Hg3(AsO4)Br (P213): theory against experiment

Volume. In the lab it is 16.83 Å³/atom (diffraction). Calculations give 17.23 Å³/atom with DFT (r2SCAN).